First-principles data

According to HSE06@PBE, Al6P5As (P3m1) has a calculated E_g (direct) of 2.732 eV.
According to DFT-PBE, Cu2Ga2SSe3 (C2) has a formation enthalpy of -0.51 eV per atom.
According to DFT-PBE, Hf2WTi2C5 (R3m) has a mean atomic volume of 11.1 Å³ per atom.
At the MACE-MPA-0+D3(BJ) (machine-learned potential) level, wurtzite CdSe (P63mc) shows a C44 of 9.58 GPa, a VRH Poisson's ratio of 0.379, a longitudinal sound speed in the polycrystalline material of 3.296 km/s, a speed of sound (shear waves, polycrystal) of 1.453 km/s and an elastic-constant Debye temperature T_D of 159.0 K. Experiment gives it a C44 of 13.17 GPa (single crystal, 298 K), a Poisson's ratio of 0.37, a longitudinal speed of sound of 3.63 km/s, a transverse speed of sound of 1.59 km/s and a Debye temperature of 181 K.
According to DFT (LDA), PbCNi3 (Pm-3m) (in the unit cell of MgCNi3) has a N(E) within ~0.2 eV of E_F of 0.520 states/eV per atom, an arithmetic mean of the Voigt and Reuss shear moduli of 83.07 GPa, a VRH Young's modulus of 229.1 GPa, a C11 of 504.0 GPa, a C12 of 222.2 GPa and a C44 of 57.47 GPa.
According to HSE06@PBE, ditantalum pentoxide (Ta2O5) (Cmmm) (+3% [001] uniaxial strain) has a calculated E_g (direct) of 4.253 eV. As measured, unstrained Ta2O5 (Amm2) has a band gap of 4.0 eV (powder, diffuse reflectance).
According to DFT-PBE, ordered Ga0.5In0.5As0.5Sb0.5 (R3m) (remark: without LO-TO splitting) has a highest phonon wavenumber at q = 0 (without LO–TO splitting) of 228 1/cm.
According to DFT-PBEsol, gallium mononitride (GaN) (+2% [1-100] uniaxial strain) has an a-axis length of 3.225 Å, a c lattice constant of 5.166 Å, a ρ of 6.057 g/cm^3, an average nearest-neighbour interatomic distance of 1.951 Å, a shortest Ga–neighbor distance in the first coordination shell of 1.951 Å and a distance from gallium to the furthest atom in its first coordination sphere of 1.960 Å. Experiment gives unstrained GaN (P63mc) a density of 6.095 g/cm³. Experiment gives unstrained GaN (hexagonal, P63mc) a = 3.18, c = 5.17 Å (300 K).
According to DFT-PBE, barium metatitanate (BaTiO3) (Amm2) (+4.5% strain along [100], no Poisson relaxation) (remark: without LO-TO splitting) has a highest phonon wavenumber at q = 0 (without LO–TO splitting) of 542 1/cm. In experiments on unstrained BaTiO3 (Amm2), the highest zone-centre phonon is 532 cm⁻¹ (Raman scattering).
At the DFT-PBEsol level, ordered BiGa0.5In0.5S3 (P-6m2) shows a mean atomic volume of 24.3 Å³ per atom.
At the TPSS level, zinc-blende cadmium monosulfide (F-43m) shows a mean atomic volume of 26.2 Å³ per atom. In the lab, it shows a volume of 24.81 Å³/atom (diffraction).
At the DFT-PBEsol level, Ga3Al2As4Sb (R3m) (remark: without LO-TO splitting) shows a highest phonon wavenumber at q = 0 (without LO–TO splitting) of 377 1/cm.
According to DFT-r2SCAN, luzonite-type Ga0.75Al0.25As (-1.2% isotropic strain within the (001) plane) has a ρ of 4.920 g/cm^3, an average nearest-neighbour interatomic distance of 2.447 Å, a shortest Ga–neighbor distance in the first coordination shell of 2.450 Å, a distance from gallium to the furthest atom in its first coordination sphere of 2.451 Å and a (001) out-of-plane strain of 1.074 %.
At the DFT-r2SCAN level, TiNbN2 (P4/mmm) (-0.5% [110] uniaxial strain) shows a N(E) within ~0.2 eV of E_F of 0.436 states/eV per atom and a mean Fermi velocity ⟨v_F⟩ of 8.302 10⁵ m/s.
According to HSEsol, ordered GaP0.4As0.6 (R3m) has a calculated electronic band gap of 1.74 eV. Measurements on GaP0.4As0.6 (alloy, F-43m) find a band gap of 1.91 eV (300 K).
At the PET-MAD-S 1.6 (machine-learned potential) level, alpha-titanium aluminium carbide 312 (+1.5% [0001] uniaxial strain) shows a mean atomic volume of 12.9 Å³ per atom.
According to SCAN, TaNb2N3 (C2/m) has a N(E) within ~0.4 eV of E_F of 0.362 states/eV per atom.
At the DFT-PBEsol level, aluminum orthoniobate (AlNbO4) (P2_1/c) shows a mean atomic volume of 9.4 Å³ per atom.
At the optB88-vdW level, kesterite-type MgCu2SnS4 shows an electron band mass of 0.10 mₑ.
At the PET-OMat-S (machine-learned potential) level, Ge2Si (I4/mmm) shows an energy difference ΔE with respect to the P3m1 phase of 378.8 meV atom⁻¹.
According to WC, TiGe3C4 (P3m1) has a hole conductivity effective mass (directional harmonic mean) of 0.518 mₑ.
According to PET-OMAD-S (machine-learned potential), Sr2HfSnO6 (P4/mmm) (at 8 GPa) has a mean atomic volume of 13.0 Å³ per atom.
According to DFT-PBE, Ti3Ni3Al2 (Pm) has a N(E) within ~0.2 eV of E_F of 0.883 states/eV per atom.
According to DFT-r2SCAN, MnNiF4 (P-4m2) has a maximum local spin moment of 4.620 μB.